Compound & Space group & System & Theory & Volume [Å³ per atom] & experiment \\
\hline
monoclinic Au₄Ca₅ & P2₁/c & - & DFT (r2SCAN) & 26.2 & volume = 26.10 Å³/atom (diffraction) \\
orthorhombic As₂Cs₂Si & Ibam & - & DFT (PBE) & 37.3 & volume = 35.06 Å³/atom (diffraction) \\
tetragonal Cu₃O₄Sr & P4/mmm & - & r2SCAN+rVV10 & 13.0 & - \\
monoclinic C₁₆Cl₆PdRb₄ & Pm & - & r2SCAN+rVV10 & 18.2 & - \\
tetragonal Mn₂Pt₃ & I4/mmm & - & DFT (PBE) & 14.8 & - \\
triclinic Br₄Cl₈Mn₅ & P1 & - & r2SCAN+rVV10 & 24.3 & - \\
trigonal Br₄CdSV₂ & P-3m1 & - & r2SCAN+rVV10 & 23.8 & - \\
orthorhombic Na₂Ni₂Pd₃S₆ & Immm & - & r2SCAN+rVV10 & 17.3 & - \\
monoclinic HfI₆Zr₂ & C2/m & - & r2SCAN+rVV10 & 31.9 & - \\
rhombohedral bismuth manganite & R3m & - & r2SCAN+U+rVV10 & 12.6 & - \\
cubic AgCrF₆Ni & F-43m & - & DFT (PBE) & 13.6 & - \\
tetragonal Cr₂F₂GeO₄ & P4₂/mnm & - & DFT (PBE) & 10.4 & - \\
rhombohedral silver chloroplatinate & R-3 & - & DFT (PBE) & 28.3 & - \\
rhombohedral Be₂KNi₃Sb₂ & R-3m & - & r2SCAN+rVV10 & 16.8 & - \\
hexagonal P₅TaV₄ & P-6m2 & - & DFT (r2SCAN) & 13.8 & - \\
orthorhombic As₄Cs₂Fe₃ & Ibam & - & DFT (r2SCAN) & 26.8 & - \\
tetragonal N₄Nb₂Zr & P4/mmm & - & DFT (r2SCAN) & 12.1 & - \\
Cs2NaSnBr6 & P4/m & no spin & r2SCAN+rVV10 & 35.7 & - \\
α-zirconium nitride iodide & Pmmn & - & vdW-DF-cx & 24.0 & - \\
monoclinic Cl₆CrInRb₂ & P2₁/c & - & r2SCAN+U & 29.2 & - \\
monoclinic KO₆ScTi₂ & Pc & - & r2SCAN+U & 11.4 & - \\
NiIrF6 & R-3 & - & r2SCAN+U & 12.1 & - \\
monoclinic BiFe₄La₃O₁₂ & Pm & - & r2SCAN+U & 12.2 & - \\
Cs2Li3In3O7 & P31m & - & DFT (r2SCAN) & 14.1 & - \\
tetragonal cesium hexachlorotungstate(IV) & I4/mmm & - & r2SCAN+rVV10 & 29.4 & Cs2WCl6 (Fm-3m): volume = 29.87 Å³/atom (293 K, diffraction) \\
triclinic ferrous titanate & P1 & - & r2SCAN+U & 10.6 & FeTiO3 (R-3): volume = 10.53 Å³/atom (diffraction) \\
orthorhombic Ba₃Li₄Sb₄ & Immm & - & r2SCAN+rVV10 & 28.6 & - \\
monoclinic Al₂Ba₃Ga₂O₉ & C2 & - & DFT (r2SCAN) & 17.0 & - \\
Cu2Fe3PdO8 & R-3m & - & DFT (r2SCAN) & 10.7 & - \\
hexagonal Ge₃La₂Rh₇ & P-6m2 & - & DFT (r2SCAN) & 17.5 & - \\
orthorhombic C₂MnO₅ & Fdd2 & - & DFT (PBE) & 21.3 & - \\
rhombohedral Be₄Co₃Ni₂P & R-3m & - & DFT (r2SCAN) & 8.9 & - \\